Computed values

PET-OMat-S (machine-learned potential) run on fcc Ca in Fm-3m finished: shear modulus (VRH average) = 8.40 GPa, isotropic Young's modulus in the Voigt–Reuss–Hill (VRH) scheme = 21.62 GPa, elastic tensor component C11 = 22.22 GPa, elastic tensor component C12 = 14.31 GPa, elastic tensor component C44 = 13.81 GPa, Voigt-Reuss-Hill Poisson ratio ν_VRH = 0.287; vs observed: shear modulus = 7.35 GPa, Young's modulus = 19.6 GPa (α (fcc)), C11 = 27.8 GPa (inelastic neutron scattering), C12 = 16 GPa (single crystal), C44 = 14 GPa (single crystal), Poisson's ratio = 0.31 (fcc, polycrystal)
PET-OMat-S (machine-learned potential) run on tetragonal CuNaS in P4/nmm finished: shear modulus (VRH average) = 25.92 GPa, isotropic Young's modulus in the Voigt–Reuss–Hill (VRH) scheme = 66.26 GPa, elastic tensor component C11 = 96.83 GPa, elastic tensor component C12 = 24.33 GPa, elastic tensor component C13 = 32.70 GPa, elastic tensor component C33 = 75.89 GPa
GGA-PBE run on Pb2SnTiO6 in P4mm finished: shear modulus (VRH average) = 29.71 GPa, isotropic Young's modulus in the Voigt–Reuss–Hill (VRH) scheme = 78.16 GPa, elastic tensor component C11 = 174.9 GPa, elastic tensor component C12 = 92.17 GPa, elastic tensor component C13 = 53.29 GPa, elastic tensor component C33 = 52.44 GPa
r²SCAN run on beta-HgS, at the lattice parameters of CdS finished: shear modulus (VRH average) = 11.27 GPa, isotropic Young's modulus in the Voigt–Reuss–Hill (VRH) scheme = 32.09 GPa, elastic tensor component C11 = 76.69 GPa, elastic tensor component C12 = 65.81 GPa, elastic tensor component C44 = 18.29 GPa, Voigt-Reuss-Hill Poisson ratio ν_VRH = 0.423; vs observed: unstrained HgS (β, F-43m): C11 = 81.3 GPa (300 K), C12 = 62.2 GPa (300 K), C44 = 26.4 GPa (300 K)
SevenNet-l3i5 (machine-learned potential) run on cubic InS in Fm-3m, at the lattice parameters of InSe finished: shear modulus (VRH average) = 13.52 GPa, isotropic Young's modulus in the Voigt–Reuss–Hill (VRH) scheme = 34.65 GPa, elastic tensor component C11 = 38.21 GPa, elastic tensor component C12 = 20.47 GPa, elastic tensor component C44 = 17.95 GPa, Voigt-Reuss-Hill Poisson ratio ν_VRH = 0.281
SevenNet-0 (machine-learned potential) run on rhombohedral ordered Hf0.25Zr0.75S2 in R-3m finished: shear modulus (VRH average) = 27.71 GPa, isotropic Young's modulus in the Voigt–Reuss–Hill (VRH) scheme = 77.53 GPa, elastic tensor component C11 = 162.8 GPa, elastic tensor component C12 = 103.5 GPa, elastic tensor component C13 = 117.0 GPa, elastic tensor component C33 = 150.3 GPa
PET-OMAD-S (machine-learned potential) run on trigonal ZnCd5S5Se in P3m1 finished: shear modulus (VRH average) = 17.98 GPa, isotropic Young's modulus in the Voigt–Reuss–Hill (VRH) scheme = 49.02 GPa, elastic tensor component C11 = 82.68 GPa, elastic tensor component C12 = 50.32 GPa, elastic tensor component C13 = 42.04 GPa, elastic tensor component C33 = 104.8 GPa
SevenNet-l3i5 (machine-learned potential) run on RhCo3 in P21/m finished: shear modulus (VRH average) = 65.05 GPa, isotropic Young's modulus in the Voigt–Reuss–Hill (VRH) scheme = 177.5 GPa
PET-OMat-S (machine-learned potential) run on MnCuGa2 in P4/mmm finished: shear modulus (VRH average) = 46.34 GPa, isotropic Young's modulus in the Voigt–Reuss–Hill (VRH) scheme = 122.1 GPa, elastic tensor component C11 = 188.6 GPa, elastic tensor component C12 = 53.18 GPa, elastic tensor component C13 = 93.48 GPa, elastic tensor component C33 = 144.4 GPa
SevenNet-l3i5 (machine-learned potential) run on tetragonal GaCu2N2I in I-4m2 finished: shear modulus (VRH average) = 26.30 GPa, isotropic Young's modulus in the Voigt–Reuss–Hill (VRH) scheme = 73.27 GPa, elastic tensor component C11 = 158.3 GPa, elastic tensor component C12 = 126.2 GPa, elastic tensor component C13 = 83.06 GPa, elastic tensor component C33 = 140.1 GPa
SevenNet-0+D3(BJ) (machine-learned potential) run on monoclinic Al2ScInO6 in P21/c finished: shear modulus (VRH average) = 66.32 GPa, isotropic Young's modulus in the Voigt–Reuss–Hill (VRH) scheme = 173.1 GPa
PET-MAD-S 1.6+D3(BJ) (machine-learned potential) run on rhombohedral YRbF4 in R-3m finished: shear modulus (VRH average) = 27.99 GPa, isotropic Young's modulus in the Voigt–Reuss–Hill (VRH) scheme = 72.41 GPa, elastic tensor component C11 = 103.2 GPa, elastic tensor component C12 = 54.04 GPa, elastic tensor component C13 = 32.02 GPa, elastic tensor component C33 = 89.19 GPa
PET-MAD-S 1.6 (machine-learned potential) run on SiSn in R-3m finished: shear modulus (VRH average) = 31.84 GPa, isotropic Young's modulus in the Voigt–Reuss–Hill (VRH) scheme = 80.47 GPa, elastic tensor component C11 = 106.3 GPa, elastic tensor component C12 = 39.58 GPa, elastic tensor component C13 = 27.61 GPa, elastic tensor component C33 = 109.2 GPa
Stillinger-Weber (force field) run on Cd6S5Se in Cm finished: shear modulus (VRH average) = 39.68 GPa, isotropic Young's modulus in the Voigt–Reuss–Hill (VRH) scheme = 97.45 GPa
MACE-MPA-0 (machine-learned potential) run on monoclinic Zn5MgTe6 in Cm finished: shear modulus (VRH average) = 18.96 GPa, isotropic Young's modulus in the Voigt–Reuss–Hill (VRH) scheme = 49.79 GPa
MACE-MPA-0 (machine-learned potential) run on KLa2TaO6 in P21/c (remark: doubtful) finished: shear modulus (VRH average) = 44.67 GPa, isotropic Young's modulus in the Voigt–Reuss–Hill (VRH) scheme = 116.8 GPa, Voigt-Reuss-Hill Poisson ratio ν_VRH = 0.308, longitudinal wave speed c_L in a polycrystal = 5.202 km/s, polycrystalline shear wave velocity = 2.742 km/s, Θ_D (elastic) = 357.8 K